Calculated properties

r2SCAN+rVV10 gives In2CdSe2S2 in P-42m a volume of 26.8 Å³/atom. r2SCANh predicts that 2H-ScCuO2 (remark: without LO-TO splitting) has a highest zone-center phonon of 756 cm-1. r2SCAN meta-GGA gives TaHf4ScGe4(100) in P4/m a surface energy of 1.62 J/m2. GGA-PBEsol gives Sc3SeS2(10-10) in P63/mmc a surface energy of 0.82 J/m2. r2SCAN meta-GGA gives scheelite VTmO4(213) a surface energy of 1.12 J/m2. r2SCAN meta-GGA gives GaBa4O(001) in Cmcm a surface energy of 0.23 J/m2. HSE06 hybrid DFT predicts that Bi2NdO4Cl in P4/mmm (remark: 4f levels left out) has a calculated least direct gap of 2.65 eV. As measured, As (R-3m) has a density of 5720 kg/m³ (gray, rhombohedral, 293 K) and a cohesive energy of 3.01 eV per atom (standard atomization enthalpy). r2SCAN+rVV10 gives gray As a density of 5.67 g/cm³, an energy above competing phases of 0 meV/atom, a cohesive energy of 3.06 eV/atom and a states at Fermi level of 0.09 per eV per atom. r2SCAN+rVV10 predicts that AgSrTeF in P4/nmm has a density of 6.38 g/cm³, an energy above competing phases of -25 meV/atom and a cohesive energy of 4.30 eV/atom. r2SCAN meta-GGA gives Cu2ZnSnTe3Se in Cm (remark: with spin-orbit coupling) an energy above competing phases of 41 meV/atom. GGA-PBEsol predicts that PdAs2 in Pa-3 has a logarithmic mean energy of the phonons that couple of 16.7 meV and a product of λ and the phonons' mean square energy of 50 meV². r2SCAN+U gives olivine-type MnLiAsO4 a density of 4.10 g/cm³ and an energy above competing phases of -5 meV/atom. r2SCAN meta-GGA gives MoZn3 in Pm-3m a bulk modulus of 154 GPa. HSE06 hybrid DFT predicts that InMg2AgS4 in Cm has a calculated band gap of 1.73 eV. the Bethe-Salpeter equation (on r2SCAN's bands) gives Ti2Ca3O7 in Cmc21 a binding energy of the lowest singlet exciton by the Bethe-Salpeter equation of 0.527 eV, a height of the lowest singlet exciton above the lowest triplet of 17.0 meV, a best-polarised oscillator strength of the first bright exciton of 0.64 per nm³, a total oscillator strength of the first bright exciton of 0.21 per nm³, a separation of the lowest singlet from the first that isn't dark of 47 meV and a height of the first bright exciton above the lowest singlet of 104 meV. In experiments on Bi2BaO6 (P-31m), the band gap is 2.6 eV (powder, 295 K, diffuse reflectance). PBE0 predicts that Bi2BaO6 in P-31m has a calculated band gap of 3.68 eV.